Computed values

Within r2SCAN, Li4TeO5 (I4/m, tetragonal) is found to have a shear modulus of 57 GPa and a Young's modulus of 134 GPa. ZrWS5 (P1) was studied in r²SCAN+rVV10, where its volume equals 20.3 Å³/atom. BaSiN2 (Cmce) was studied in diffusion Monte Carlo on cohesion (with LDA's fixed nodes, against r²SCAN), where its correction by diffusion Monte Carlo to the cohesive energy equals 0.08 eV per atom. Within PET-MAD, harmonic, on a structure that the potential relaxed and DFT didn't, GaTaO2 (Pmm2, orthorhombic) is found to have a lowest optical phonon at Γ (negative if imaginary) by a learned potential of 1 cm⁻¹, a highest phonon at Γ without the LO shift by a learned potential of 967 cm⁻¹, a lowest phonon among the waves that double the cell (negative if imaginary) by a learned potential of -2 cm⁻¹ and a top of the phonon spectrum by a learned potential of 986 cm⁻¹. Within r2SCAN, LiBeAl2Sb3 (P63) is found to have a density of 4.28 g/cm³, an energy above competing phases of 34 meV/atom and a cohesive energy of 3.15 eV/atom. HfV2Co (R3m, rhombohedral) (NSP calculation) was studied in r2SCAN, where its density equals 9.85 g/cm³, its cohesive energy equals 5.21 eV/atom and its states at Fermi level equals 1.292 per eV per atom. Ba3Fe2B4C4AsP (Aea2, orthorhombic) was studied in r2SCAN, where its formation energy equals -0.46 eV/atom. Within r2SCAN, Nd4Sb2O (I4/mmm) is found to have a volume of 27.2 Å³/atom. NbP2Se6 (P1, triclinic) was studied in r²SCAN+rVV10, where its bulk modulus equals 20 GPa. The (101) surface of Cs2BaTiSe5 (P212121) was studied in r²SCAN+rVV10, where its ionization potential equals 2.87 eV. MnBe4Al (P-6m2, hexagonal) was studied in r2SCAN, where its bulk modulus equals 118 GPa. CrFe2P3 (Pnma, orthorhombic) (double counting: fixed, bands: pbesol, kelvin: 300) was studied in PBEsol+DMFT at 300 K with a fixed double counting, paramagnetic, where its paramagnet's gap by DMFT equals 0.0 eV, its mass enhancement by DMFT equals 2.25, its electronic heat capacity coefficient γ by DMFT, per formula unit equals 44.0 mJ/(mol K²), its paramagnet's largest lasting local moment along one axis by DMFT equals 0.93 μB and its largest instantaneous local moment along one axis by DMFT equals 2.20 μB. AuZn (P31m) was studied in r2SCAN, where its bulk modulus equals 134 GPa. In experiments on AuZn (Pm-3m), the bulk modulus is 122 GPa (neutron scattering in a pressure cell). Within HSE06, Cs4(CN)Br3 (R3m, rhombohedral) is found to have a computed band gap of 5.78 eV. silver aluminum oxide (P31m, trigonal) was studied in r2SCAN, where its density equals 4.63 g/cm³, its energy above competing phases equals 151 meV/atom and its cohesive energy equals 5.07 eV/atom. Within r²SCAN+U, NiCr2GeO6 (R3) is found to have a shear modulus of 121 GPa and a Young's modulus of 308 GPa.